Calculated properties

| compound | space group | case | functional | remark | result | measured |
|---|---|---|---|---|---|---|
| NiCu₂ | #164 | +2.25% [112̄0] uniaxial strain | r2SCAN | - | average DOS within approximately ±0.2 eV of the Fermi level 0.574 states/eV per atom; mean Fermi velocity ⟨vF⟩ 4.939 10⁵ m/s; strain energy 3.502 meV atom⁻¹; applied uniaxial stress (σ > 0 for tension) 4.057 GPa | - |
| LaRu₂GeSi | #107 | - | r2SCAN | - | average DOS within approximately ±0.2 eV of the Fermi level 0.400 states/eV per atom; isotropically averaged Drude plasma energy 4.096 eV; ħω_p,ab 3.305 eV; ωp ∥ c 5.337 eV; directionally averaged resistivity–mean free path product 17.04 10⁻¹⁶ Ω m²; resistivity–mean free path product in the basal plane 25.27 10⁻¹⁶ Ω m² | - |
| Heusler MnCo2Si | Fm-3m | - | SCAN | - | average DOS within approximately ±0.2 eV of the Fermi level 0.280 states/eV per atom; mean Fermi velocity ⟨vF⟩ 5.582 10⁵ m/s; spin polarization near EF 99.54 %; largest on-site spin moment 3.122 μB | ordered moment = 3.57 μB (Heusler, for Mn) |
| MnCoTe | #216 | - | TM | - | average DOS within approximately ±0.2 eV of the Fermi level 0.395 states/eV per atom; mean Fermi velocity ⟨vF⟩ 4.926 10⁵ m/s; spin polarization near EF 100 %; largest on-site spin moment 3.504 μB | - |
| TaC₂ | #191 | cell parameters taken from TaB₂ | LDA | - | average DOS within approximately ±0.2 eV of the Fermi level 0.486 states/eV per atom; mean Fermi velocity ⟨vF⟩ 7.842 10⁵ m/s | - |
| Sr₂Li₂CoO₂S₂ | #139 | +0.75% [001] uniaxial strain | LDA | - | average DOS within approximately ±0.2 eV of the Fermi level 0.355 states/eV per atom; spin polarization near EF -68.81 %; largest on-site spin moment 1.580 μB | - |
| BaPdAlSi₂ | #107 | - | LDA | - | average DOS within approximately ±0.2 eV of the Fermi level 0.325 states/eV per atom | - |
| Zr2C | P-31m | - | HSE06 | - | average DOS within approximately ±0.2 eV of the Fermi level 0.756 states/eV per atom | - |
| In₃NAsSb | #156 | +1% [11̄00] uniaxial strain | MS2 | - | average DOS within approximately ±0.2 eV of the Fermi level 0.165 states/eV per atom | - |
| Hf₂O | #136 | - | r2SCAN | - | average DOS within approximately ±0.2 eV of the Fermi level 0.395 states/eV per atom; isotropically averaged Drude plasma energy 3.975 eV; ħω_p,ab 3.936 eV; ωp ∥ c 4.052 eV; directionally averaged resistivity–mean free path product 15.89 10⁻¹⁶ Ω m²; resistivity–mean free path product in the basal plane 16.42 10⁻¹⁶ Ω m² | - |
| Sr₂Cu | #139 | cell parameters taken from Sr₂Au | LDA | doubtful | average DOS within approximately ±0.2 eV of the Fermi level 0.968 states/eV per atom; mean Fermi velocity ⟨vF⟩ 3.908 10⁵ m/s | - |
| BaAg₃Pb | #107 | - | LDA | - | average DOS within approximately ±0.2 eV of the Fermi level 0.472 states/eV per atom | - |
| Ta2Zr2GeSi | P4mm | - | WC | - | average DOS within approximately ±0.2 eV of the Fermi level 0.676 states/eV per atom | - |
| Ti₃Ir₂In₃ | #189 | - | PBEsol | - | average DOS within approximately ±0.2 eV of the Fermi level 0.463 states/eV per atom; Hill-averaged shear modulus GH 74.86 GPa; Hill Young's modulus EH 193.0 GPa; stiffness matrix element C11 254.8 GPa; stiffness matrix element C12 121.7 GPa; stiffness matrix element C13 89.49 GPa | - |
| Hf₂ZrAg | #123 | - | HISS | - | average DOS within approximately ±0.2 eV of the Fermi level 0.553 states/eV per atom; mean Fermi velocity ⟨vF⟩ 3.164 10⁵ m/s | - |
| Sc₂CuGa₃ | #156 | - | r2SCAN+rVV10 | - | average DOS within approximately ±0.2 eV of the Fermi level 0.199 states/eV per atom | - |
| alpha-Ti | P63/mmc | - | vdW-DF-cx | - | average DOS within approximately ±0.2 eV of the Fermi level 1.102 states/eV per atom; mean Fermi velocity ⟨vF⟩ 2.759 10⁵ m/s; isotropically averaged Drude plasma energy 3.938 eV; ħω_p,ab 3.914 eV; ωp ∥ c 3.984 eV; directionally averaged resistivity–mean free path product 11.49 10⁻¹⁶ Ω m² | plasma energy = 2.52 eV (Drude fit by eye to infrared optical constants) |
| GdTaSbO | P4/nmm | - | PBEsol+U | - | average DOS within approximately ±0.2 eV of the Fermi level 0.551 states/eV per atom; spin polarization near EF 3.05 %; largest on-site spin moment 6.855 μB | - |
| Ba2Zn4Bi3P | C222 | +3% biaxial strain in the (001) plane | SOGGA | doubtful | average DOS within approximately ±0.2 eV of the Fermi level 0.241 states/eV per atom; strain energy 12.76 meV atom⁻¹ | - |
| Sr₃AlIn₂ | #123 | - | rev-vdW-DF2 | doubtful | average DOS within approximately ±0.2 eV of the Fermi level 0.583 states/eV per atom | - |
| Hf3SSe4Te | P3m1 | - | r2SCAN+D3(BJ) | - | average DOS within approximately ±0.2 eV of the Fermi level 0.149 states/eV per atom | - |
| PbSi7 | P3m1 | - | SCAN+rVV10 | - | average DOS within approximately ±0.2 eV of the Fermi level 0.143 states/eV per atom | - |
| Si₅GeSn₄ | #160 | - | rev-vdW-DF2 | - | average DOS within approximately ±0.2 eV of the Fermi level 0.030 states/eV per atom | - |
| YHfN₂ | #166 | - | SCAN+rVV10 | - | average DOS within approximately ±0.2 eV of the Fermi level 0.211 states/eV per atom; mean Fermi velocity ⟨vF⟩ 9.182 10⁵ m/s | - |
| TaMo₂Ga | #123 | - | HSE06 | - | average DOS within approximately ±0.2 eV of the Fermi level 0.480 states/eV per atom; mean Fermi velocity ⟨vF⟩ 4.531 10⁵ m/s; Hill-averaged shear modulus GH 105.9 GPa; Hill Young's modulus EH 274.0 GPa; stiffness matrix element C11 326.9 GPa; stiffness matrix element C12 169.9 GPa | - |
| CoPt₂Ni | #10 | +2.4% equibiaxial strain in (001) | PBEsol | - | average DOS within approximately ±0.2 eV of the Fermi level 1.296 states/eV per atom; mean Fermi velocity ⟨vF⟩ 2.900 10⁵ m/s; spin polarization near EF -69.82 %; largest on-site spin moment 1.956 μB; strain energy 21.37 meV atom⁻¹; direction-averaged in-plane stress σip (positive for tension) 10.26 GPa | - |
| IrRhAl2 | Fm-3m | - | HSE06 | - | average DOS within approximately ±0.2 eV of the Fermi level 0.208 states/eV per atom; mean Fermi velocity ⟨vF⟩ 5.899 10⁵ m/s | - |
| MgScPtAg | F-43m | - | HSE06 | - | average DOS within approximately ±0.2 eV of the Fermi level 0.465 states/eV per atom; mean Fermi velocity ⟨vF⟩ 7.493 10⁵ m/s | - |
| WAu3 | Pmmm | - | SG4 | - | average DOS within approximately ±0.2 eV of the Fermi level 0.573 states/eV per atom; mean Fermi velocity ⟨vF⟩ 4.660 10⁵ m/s | - |
| LiSrZrAu | F-43m | - | WC+SOC | - | average DOS within approximately ±0.2 eV of the Fermi level 1.065 states/eV per atom; mean Fermi velocity ⟨vF⟩ 1.798 10⁵ m/s | - |
| TiHf2B6 | P6/mmm | - | HSE06 | - | average DOS within approximately ±0.2 eV of the Fermi level 0.096 states/eV per atom | - |
| Ta₇Cr | #65 | - | r2SCAN+rVV10 | - | average DOS within approximately ±0.2 eV of the Fermi level 1.218 states/eV per atom | - |